First-principles data

DFT-LDA predicts that the copper bismuth sulfide CuBiS2 (space group No. 43) (remark: doubtful: the gap is so narrow that the bands may be crossed or inverted) has a calculated VBM–CBM gap of 0.08 eV. Experimentally, CuBiS2 (Pnma) has a band gap of 1.65 eV.

r²SCAN predicts that a neutral ruthenium antisite on the niobium site (RuNb) in intermetallic NbRuFePt (space group No. 47) (32 atoms per supercell, pure elements as reference) has an E_form of 2.11 eV.

HSE predicts that tungsten substituting for titanium (WTi) (13-fold site) in intermetallic Ti6FeIn2 (space group No. 189) (1/18 substitution) has an energy of substitution of 0.94 eV.

r²SCAN+rVV10 gives the iridium ruthenium oxide IrRu3O8 (space group No. 71) a calculated VBM–CBM gap of 0.00 eV.

PET-MAD-S 1.6 (machine-learned potential) predicts that ordered HfTa2Si0.5Ge1.5 (space group No. 38) has an average volume per atom of 16.9 Å³ per atom.

PBEsol+DMFT gives iron substituting for palladium (FePd) in barium lanthanum palladium oxide BaLa2PdO5 (space group No. 127) (1/4 substitution) a largest lasting magnetic moment of any d shell in the paramagnetic regime of 3.800 μB and a largest instantaneous d-shell magnetic moment of 3.849 μB.

GGA-PBEsol gives intermetallic ScRh4Ga3 (space group No. 166) an average DOS within approximately ±0.4 eV of the Fermi level of 0.334 states/eV per atom.

GGA-PBEsol predicts that Pb2SnSTe2 (space group P3m1) has a calculated smallest direct gap of 0.218 eV.

GGA-PBEsol predicts that arsenic substituting for nitrogen (AsN) in rock-salt HfN (1/27 substitution) has an average DOS within approximately ±0.4 eV of the Fermi level of 0.295 states/eV per atom.

r²SCAN gives the (110) surface plane of Cu2SiS3 (space group No. 36) (16.3 Å thick) a calculated smallest direct gap of 1.682 eV. Experimentally, bulk Cu2SiS3 (Cc) has a band gap of 2.56 eV (powder).

r²SCAN gives Nb substituting for Ir in ZnIrF6 (space group R-3) (1 in 4) a net spin magnetisation per cell of 2 μB and a highest spin moment of any atom of 0.401 μB.

N12-SX gives a neutral Sb vacancy (site 5 of 7) in In2Al6AsSb7 (space group P3m1) (48-atom cell) a calculated energy gap between occupied and unoccupied states of 0.000 eV.

r²SCAN gives arsenic substituting for sulfur (AsS) (site 3 of 4) in hafnium niobium sulfide Hf3NbS8 (space group No. 164) (1/24 substitution) an average DOS within approximately ±0.4 eV of the Fermi level of 0.337 states/eV per atom.

rVV10 predicts that a sheet of Pt2S3Se (space group P2/m) (1 layer) has an E_vac − E_CBM of 4.75 eV.

HSE12s gives Zn substituting for Pd (next to 12 Pd) in CoPd3 (space group P4/mmm) (1 in 24) an average DOS within approximately ±0.4 eV of the Fermi level of 0.301 states/eV per atom, a spin polarization ratio near the Fermi energy of -27.40 % and a highest spin moment of any atom of 2.596 μB.

HSE predicts that intermetallic LaZrNi4Ga2 (space group No. 187) has a formation energy from the elements of -0.54 eV/atom.